Q: What does DFT-PBE give for Eu5Ge3 (I4/mcm)?
A: The mean atomic volume is 28.9 A^3/atom.

Q: What does DFT-r2SCAN give for hexagonal Bi6CuMn6 (P-62m, No. 189)?
A: The mean atomic volume is 23.0 A^3/atom.

Task: estimate the DFT-r2SCAN result for double perovskite CrCa2SbO6.
Answer: mean atomic volume 11.5 A^3/atom

Task: estimate the r2SCAN+rVV10 result for Li3InCl6 (Fmmm).
Answer: mean atomic volume 20.5 A^3/atom

Task: estimate the PBE0 result for orthorhombic AlRbSiO4 (Pna2_1, No. 33).
Answer: mean atomic volume 15.5 A^3/atom

Q: What does r2SCAN+U+rVV10 give for monoclinic MnAgLiBr4 (P2/m, No. 10)?
A: The mean atomic volume is 24.7 A^3/atom.

Task: estimate the r2SCAN+rVV10 result for triclinic LiOH·H2O (P1, No. 1).
Answer: mean atomic volume 7.4 A^3/atom
In the lab, LiH3O2 (C2/m) shows a volume of 7.59 Å³/atom (diffraction).

Q: What does DFT-r2SCAN give for Ir3Pt2B3 (P3m1)?
A: The mean atomic volume is 11.9 A^3/atom.

Task: estimate the DFT-PBE result for rhombohedral Mo2Na3Cl9 (R32, No. 155).
Answer: mean atomic volume 26.6 A^3/atom

Task: estimate the r2SCAN+rVV10 result for MoSI (C2/m).
Answer: mean atomic volume 31.5 A^3/atom

Task: estimate the DFT-r2SCAN result for hexagonal PtRb2 (P6_3/mmc, No. 194).
Answer: mean atomic volume 33.7 A^3/atom

Task: estimate the r2SCANh result for rhombohedral Lu2SeF4 (R-3m, No. 166).
Answer: mean atomic volume 13.6 A^3/atom

Task: estimate the DFT-r2SCAN result for rhombohedral Sn2V3Se2 (R-3m, No. 166) (NSP calculation).
Answer: mean atomic volume 18.7 A^3/atom

Task: estimate the r2SCAN+rVV10 result for rhombohedral GeI3 (R-3, No. 148).
Answer: mean atomic volume 35.4 A^3/atom

Q: What does DFT-PBEsol give for hexagonal CuBaAs (P6_3/mmc, No. 194)?
A: The mean atomic volume is 24.1 A^3/atom.

Task: estimate the DFT-r2SCAN result for orthorhombic PtU2 (Pnma, No. 62).
Answer: mean atomic volume 21.2 A^3/atom